Simulation summary

GeSi2 [C2/m], -3% biaxial strain in the (001) plane by PET-MAD-S 1.6 (machine-learned potential) (remark: without LO-TO splitting) → top zone-centre optical mode 526 cm^-1
germanous oxide (GeO) [P4/nmm], at a pressure of 1.5 GPa by rev-vdW-DF2 (remark: without LO-TO splitting) → top zone-centre optical mode 485 cm^-1
Ni3Pd [Pmmm] by DFT (PBE) (remark: without LO-TO splitting) → top zone-centre optical mode 254 cm^-1
ZnPbSe2 [R-3m], -1.2% (0001) biaxial strain by DFT (PBEsol) (remark: without LO-TO splitting) → top zone-centre optical mode 165 cm^-1
PdIr2 [I4/mmm] by DFT (PBEsol) (remark: without LO-TO splitting) → top zone-centre optical mode 195 cm^-1
BiInS [P3m1] by PET-OMAD-S (machine-learned potential) (remark: without LO-TO splitting) → top zone-centre optical mode 253 cm^-1
t-hafnium(IV) oxide, biaxially strained by -3% in the (110) plane, cell otherwise fixed by DFT (PBE) (remark: without LO-TO splitting) → top zone-centre optical mode 696 cm^-1; vs measured: unstrained HfO2 (P21/c): highest zone-centre phonon = 773 cm⁻¹ (Raman scattering)
ZnNiSe2 [R-3m] by PET-OMat-S (machine-learned potential) (remark: without LO-TO splitting) → top zone-centre optical mode 203 cm^-1
lead(II) titanate (PbTiO3) [P4mm], +1.2% (001) biaxial strain by vdW-DF-C09 (remark: without LO-TO splitting) → top zone-centre optical mode 560 cm^-1; vs measured: unstrained PbTiO3 (tetragonal perovskite, P4mm): highest zone-centre phonon = 626.8 cm⁻¹ (ceramic, 300 K, unpolarised Raman)
rock-salt NaBr [Fm-3m], +1.5% biaxial strain in the (001) plane by PW91 (remark: without LO-TO splitting) → top zone-centre optical mode 136 cm^-1; vs measured: NaBr (Fm-3m): highest zone-centre phonon = 135 cm⁻¹ (film, far-infrared transmission)
W3V2Hf [Cmmm] by SevenNet-l3i5 (machine-learned potential) (remark: without LO-TO splitting) → top zone-centre optical mode 291 cm^-1
BaTiO3 [Amm2], +3% uniaxial strain along [010] by DFT (PBE) (remark: without LO-TO splitting) → top zone-centre optical mode 574 cm^-1; vs measured: unstrained BaTiO3 (Amm2): highest zone-centre phonon = 532 cm⁻¹ (Raman scattering)